DFT results

Measurements on Co2GeO4 (Fd-3m) find a band gap of 3.16 eV (diffuse reflectance). Within HSE, Co$_2$GeO$_4$ [Fd$\bar{3}$m] is found to have a theoretical minimum direct band gap of 3.34 eV and a crystallographic density D$_x$ of 5.86 g/cm3. CsLiHgS2 [I-4m2] was studied in HSE, where its theoretical minimum direct band gap equals 2.22 eV. Within HSE, orthorhombic cadmium sulfate [Cmcm] is found to have a theoretical minimum direct band gap of 5.54 eV. Within HSE, Ba2CuO2Cl [R-3m] is found to have a theoretical minimum direct band gap of 3.88 eV. BiCu3Co4O12 [Im-3] was studied in r²SCAN, where its theoretical minimum direct band gap equals 0.10 eV. Within HSE, RbNaSi2H6 [Cm] is found to have a theoretical minimum direct band gap of 3.61 eV. Au12S5Br2 [I-42m] was studied in HSE, where its theoretical minimum direct band gap equals 1.89 eV. YSeBr [Pmmn] was studied in r²SCAN+rVV10, where its theoretical minimum direct band gap equals 2.70 eV. In experiments on BiCuW2O8 (P-1), the smallest direct gap is 1.95 eV (triclinic, powder, UV-vis absorption). BiCuW2O8 [P-1] was studied in HSE, where its theoretical minimum direct band gap equals 2.45 eV. Within HSE, LiCuS [C2/c] is found to have a theoretical minimum direct band gap of 2.64 eV, a crystallographic density D$_x$ of 3.62 g/cm3 and an energy relative to competing phases of 7 meV per atom. Experiment gives CsI (Pm-3m) a band gap of 6.2 eV. CsI [P$\bar{6}$m2] was studied in GGA-PBE, where its theoretical minimum direct band gap equals 1.54 eV. Within HSE, Cs$_2$CaF$_4$ [I4/mmm] is found to have a theoretical minimum direct band gap of 8.35 eV. Within r²SCAN+rVV10, NaReOCl4 [P1] is found to have a theoretical minimum direct band gap of 0.35 eV. LiB3C [Pnma] was studied in HSE, where its theoretical minimum direct band gap equals 2.26 eV. KCuO [I4$_1$/amd] was studied in HSE, where its theoretical minimum direct band gap equals 2.54 eV. Within HSE, CsAu$_3$Te$_2$ [P6$_3$/mmc] is found to have a theoretical minimum direct band gap of 1.80 eV.